Computed values

Q: What does DFT-r2SCAN give for stage-1 rubidium graphite ([010] axis strained uniaxially by +2.4%)?
A: The mean atomic volume is 13.6 Å^3/atom.

Q: What does DFT-PBE give for Al3YO6 [C2/m]?
A: The mean atomic volume is 11.7 Å^3/atom.

As measured, unstrained NiTiSi (Pnma) has a volume of 13.19 Å³/atom (diffraction).
Task: estimate the DFT-PBE result for orthorhombic NiTiSi [Pnma] ((001) biaxial strain, ε = +2%).
Answer: mean atomic volume 13.6 Å^3/atom

Task: estimate the PET-OMat-S (machine-learned potential) result for MnInO3 [P6_3/mmc] ((0001) biaxial strain, ε = -2.4%) (remark: not the ground state).
Answer: mean atomic volume 11.9 Å^3/atom

Experiment gives CuScO2 (P63/mmc) at ambient pressure a volume of 12.78 Å³/atom (200 K, diffraction).
Q: What does DFT (LDA) give for copper scandium oxide [R3m] (1.5 GPa)?
A: The mean atomic volume is 11.8 Å^3/atom.

Q: What does revTPSS give for MoW2Ge3Si3 [I4mm] ((001) biaxial strain, ε = -1%)?
A: The mean atomic volume is 13.8 Å^3/atom.

Q: What does r2SCAN+D3(BJ) give for Al8Te2Se3S3 [Cm] (-1.5% biaxial strain in the (100) plane)?
A: The mean atomic volume is 24.8 Å^3/atom.

Task: estimate the PET-OMAD-S+D3(BJ) (machine-learned potential) result for MoSSe [P3m1].
Answer: mean atomic volume 17.4 Å^3/atom

Q: What does DFT-PBE give for AlGaBN3 [P3m1] (12 GPa)?
A: The mean atomic volume is 9.0 Å^3/atom.

Measurements on unstrained CuAl (C2/m) find a volume of 14.03 Å³/atom (diffraction).
Q: What does DFT-r2SCAN give for CuAl [P4/mmm] ((110) biaxial strain, ε = +1%)?
A: The mean atomic volume is 13.2 Å^3/atom.

Task: estimate the DFT-PBE result for ordered Ga0.625Al0.375N [Cm].
Answer: mean atomic volume 11.3 Å^3/atom

Q: What does MACE-MPA-0 (machine-learned potential) give for Ag3BrI2 [P-3m1]?
A: The mean atomic volume is 27.8 Å^3/atom.

Task: estimate the CHGNet 0.3.0+D3(BJ) (machine-learned potential) result for Ga2AlN3 [P3m1].
Answer: mean atomic volume 11.1 Å^3/atom

Task: estimate the DFT-PBEsol result for ordered InCl0.5Br0.5 [Amm2].
Answer: mean atomic volume 29.0 Å^3/atom

Q: What does DFT-PBE give for PbAg2ZrTe4 [Cmm2]?
A: The mean atomic volume is 37.0 Å^3/atom.

Q: What does PET-OMat-S (machine-learned potential) give for Ti2Si3C5 [R3m] ((0001) biaxial strain, ε = +2.4%)?
A: The mean atomic volume is 12.0 Å^3/atom.